Simulation summary

tetragonal TbPO4 was studied in AM05, where its lattice constant a equals 6.936 Å and its lattice constant c equals 6.019 Å. When it is measured, a = 6.94, c = 6.068 Å (tetragonal).
perovskite EuMnO3 was studied in BLYP, where its lattice constant a equals 5.546 Å, its lattice constant b equals 7.767 Å and its lattice constant c equals 5.479 Å. In experiments on EuMnO3 (Pnma), a = 5.866, b = 7.448, c = 5.34 Å (diffraction, on the paper's own axes).
Within HSE06, RbC8 (space group Fddd) is found to have a lattice constant a of 4.945 Å, a lattice constant b of 8.565 Å and a lattice constant c of 22.543 Å. In the lab, it shows a = 4.95, c = 22.78 Å (on the paper's own axes).
B20 RuGe (space group No. 198) was studied in vdW-DF-cx, where its lattice constant a equals 4.837 Å. Experiment gives RuGe (P213) a = 4.847 Å (X-ray diffraction).
Within r2SCAN, Ni2TaAl (space group No. 225) is found to have a lattice constant a of 5.943 Å. When it is measured, a = 5.949 Å (Cu2MnAl type).
alpha-MoO3 (space group No. 62) was studied in r2SCANh, where its lattice constant a equals 14.461 Å, its lattice constant b equals 3.663 Å and its lattice constant c equals 3.915 Å. Experiment gives it a = 13.856, b = 3.698, c = 3.962 Å (diffraction, on the paper's own axes).
Within PBE+D3, Ni2Si (space group Pnma) is found to have a lattice constant a of 4.918 Å, a lattice constant b of 3.701 Å and a lattice constant c of 7.008 Å. In experiments on Ni2Si (Pnma), a = 7.061, b = 4.992, c = 3.741 Å (orthorhombic Co2Si-type, 300 K, Pbnm setting, powder x-ray diffraction, on the paper's own axes).
Sr(NO3)2 (space group No. 205) was studied in BLYP, where its lattice constant a equals 8.030 Å. In the lab, it shows a = 7.781 Å (293 K, diffraction).
Within optB88-vdW, Sc3CrO6 (space group No. 148) is found to have a lattice constant a of 8.795 Å and a lattice constant c of 10.229 Å. As measured, it has a = 8.82, c = 10.22 Å.
scheelite-type BaWO4 was studied in rev-vdW-DF2, where its lattice constant a equals 5.635 Å and its lattice constant c equals 12.690 Å. In experiments on it, a = 5.614, c = 12.715 Å (scheelite, 303 K, X-ray powder diffraction).
Within HSE06, Heusler Pd2TiIn is found to have a lattice constant a of 6.406 Å. Experiment gives it a = 6.365 Å.
Within r2SCAN+D4, antifluorite Rb2O is found to have a lattice constant a of 6.730 Å. Experimentally, it has a = 6.71 Å (fluorite).